{"formula": "SnHfS4", "sg": "Cmmm", "xc": "DFT-PBEsol", "volume [Å³ per atom]": 22.5}
{"formula": "ReSnS4", "sg": "P-6m2", "xc": "vdW-DF-C09", "volume [Å³ per atom]": 19.4}
{"formula": "Al7Ir3MoW", "sg": "P312", "xc": "MACE-MPA-0 (machine-learned potential)", "volume [Å³ per atom]": 14.7}
{"formula": "Ni3PtGeSi3", "sg": "Pm", "case": "uniaxial [100] strain of +1%", "xc": "DFT-r2SCAN", "volume [Å³ per atom]": 13.1}
{"formula": "rhombohedral GeTe", "case": "+3% isotropic strain within the (0001) plane", "xc": "r²SCAN+rVV10", "volume [Å³ per atom]": 28.1, "experiment": "unstrained GeTe (Fm-3m): volume = 27.16 Å³/atom (diffraction)"}
{"formula": "Ni3TaGeSi3", "sg": "Pm", "xc": "DFT-PBEsol", "volume [Å³ per atom]": 13.2}
{"formula": "antiperovskite AlLa3C", "xc": "DFT-PBE", "volume [Å³ per atom]": 28.6}
{"formula": "GeSi3", "sg": "R3m", "case": "+0.75% isotropic strain within the (0001) plane", "xc": "GFN1-xTB (tight binding)", "volume [Å³ per atom]": 22.8}
{"formula": "NbAlO4", "sg": "Cmmm", "case": "+2.4% isotropic strain within the (010) plane", "xc": "DFT-r2SCAN", "volume [Å³ per atom]": 10.6}
{"formula": "wurtzite CdS", "sg": "P63mc", "xc": "DFT-PBE", "volume [Å³ per atom]": 26.2, "experiment": "volume = 25.12 Å³/atom (diffraction)"}
{"formula": "AlB7N8", "sg": "Pmm2", "xc": "GFN1-xTB (tight binding)", "remark": "doubtful: it relaxed to a cell whose proportions differ from the given one's by over 8%", "volume [Å³ per atom]": 10.7}
{"formula": "CdAg2Au", "sg": "Fm-3m", "xc": "RPBE", "volume [Å³ per atom]": 19.3}
{"formula": "Hg2SSe", "sg": "P3m1", "case": "uniaxial [0001] strain of +1.5%", "xc": "Stillinger-Weber (force field)", "volume [Å³ per atom]": 26.7}
{"formula": "Ge9Si", "sg": "I-4m2", "xc": "PET-OMAD-S (machine-learned potential)", "volume [Å³ per atom]": 22.5}
{"formula": "GeSiCSn", "sg": "Cm", "case": "+0.75% isotropic strain within the (100) plane", "xc": "DFT (LDA)", "volume [Å³ per atom]": 18.6}
{"formula": "VNb", "sg": "Cmmm", "case": "+1.2% isotropic strain within the (010) plane", "xc": "LAK", "volume [Å³ per atom]": 16.7}
{"formula": "Ni2Cs2Cl3I3", "sg": "Cm", "case": "uniaxial [001] strain of +1%", "xc": "DFT-PBE", "volume [Å³ per atom]": 35.2}
{"formula": "AlPbLi2", "sg": "P4/mmm", "xc": "DFT-PBE", "volume [Å³ per atom]": 19.1}
{"formula": "AlSi2NbO8", "sg": "I-4m2", "xc": "DFT-PBE", "volume [Å³ per atom]": 9.9}
{"formula": "tetragonal YC2", "xc": "optB88-vdW", "volume [Å³ per atom]": 13.8, "experiment": "volume = 13.95 Å³/atom (diffraction)"}
{"formula": "GaCuO2", "sg": "P4/mmm", "xc": "DFT-PBE", "volume [Å³ per atom]": 10.4, "experiment": "GaCuO2 (R-3m): volume = 11.32 Å³/atom (diffraction)"}
{"formula": "MoTaSSe3", "sg": "P3m1", "case": "+2% isotropic strain within the (0001) plane", "xc": "PBE+D3(BJ)", "volume [Å³ per atom]": 20.5}
{"formula": "TiSi3O8", "sg": "R-3m", "case": "ordered, space group R-3m, 38% unlike pairs", "xc": "SevenNet-0+D3(BJ) (machine-learned potential)", "volume [Å³ per atom]": 18.9}
{"formula": "Ge3Sn3Si2", "sg": "Cm", "xc": "vdW-DF2", "volume [Å³ per atom]": 32.1}
{"formula": "Ga2NP", "sg": "Amm2", "xc": "PBE+D3(BJ)", "volume [Å³ per atom]": 16.3}
{"formula": "Mg2TiSn3O10", "sg": "Cm", "case": "+1.5% biaxial strain in the (001) plane", "xc": "rigid-ion Morse (force field)", "volume [Å³ per atom]": 12.9}
{"formula": "GeSb2S4", "sg": "R-3m", "xc": "LAK", "volume [Å³ per atom]": 24.7}
{"formula": "TaYO4", "sg": "P-4m2", "xc": "SevenNet-l3i5 (machine-learned potential)", "volume [Å³ per atom]": 11.6, "experiment": "TaYO4 (P2/c): volume = 12.21 Å³/atom (diffraction)"}
{"formula": "ZrSnO3", "sg": "Pm-3m", "xc": "DFT-PBEsol", "volume [Å³ per atom]": 14.1}
{"formula": "Hg2Mg2S3Se", "sg": "P3m1", "xc": "DFT-PBEsol", "volume [Å³ per atom]": 24.9}
{"formula": "IrRhCo2", "sg": "Cm", "case": "-1% uniaxial strain along [010]", "xc": "PET-OMat-S (machine-learned potential)", "volume [Å³ per atom]": 12.5}
{"formula": "ferroelectric TaLiO3", "sg": "R3c", "xc": "PET-MAD-S 1.6 (machine-learned potential)", "volume [Å³ per atom]": 10.5, "experiment": "volume = 10.56 Å³/atom (diffraction)"}